Calculations on AuGaSe₂ (I4̄2m, no. 121) with DFT (PBEsol) yield a compression modulus of 30 GPa.
With PET-OMat-S (machine-learned potential), we obtain for Sc₃Rh₄Cu (R3̄m, no. 166) a compression modulus of 139 GPa.
Calculations on BaEu₃H₄Cl₄ (I4mm, no. 107) with DFT (PBEsol) yield a compression modulus of 44 GPa.
Calculations on hafnium tritelluride (P2₁/m, no. 11) with r2SCAN+D3(BJ) yield a compression modulus of 37 GPa. Measurements on it find a bulk modulus of 45.3 GPa (295 K, high-pressure synchrotron powder diffraction).
With r2SCAN meta-GGA, we obtain for SrCaPd₆Ga (Cm, no. 8) a compression modulus of 104 GPa.
Calculations on KSrBi (P4/nmm, no. 129) with DFT-LDA yield a compression modulus of 18 GPa.
Calculations on Ca₂SnTe₃ (Immm, no. 71) with r2SCAN meta-GGA yield a compression modulus of 41 GPa.
With SevenNet-0 (machine-learned potential), we obtain for AlIn₃N₄ (Pm3̄m, no. 221) a compression modulus of 200 GPa.
Calculations on CoAuIn₃ (P3m1, no. 156) with PET-OMat-S (machine-learned potential) yield a compression modulus of 83 GPa.
With PET-OMat-S (machine-learned potential), we obtain for CuInS2 (Pna21) a compression modulus of 64 GPa. In the lab, CuInS2 (I-42d) shows a bulk modulus of 75 GPa.
Calculations on MgFeRhPt (F-43m) with PET-OMat-S (machine-learned potential) yield a compression modulus of 153 GPa.
Calculations on AgCuGa₂Se₄ (I4̄, no. 82) with B3LYP yield a compression modulus of 52 GPa.
Calculations on WRh₅ (Amm2, no. 38) with DFT (PBEsol) yield a compression modulus of 304 GPa.
With r2SCAN meta-GGA, we obtain for Sc₅GeSeS₄ (C2/m, no. 12) a compression modulus of 81 GPa.
With PET-MAD-S 1.6+D3(BJ) (machine-learned potential), we obtain for Bi₄STe₄Se (Cm, no. 8) a compression modulus of 30 GPa.
Calculations on Zn₃CuS₄ (P4̄3m, no. 215) with PET-OMAD-S (machine-learned potential) yield a compression modulus of 78 GPa.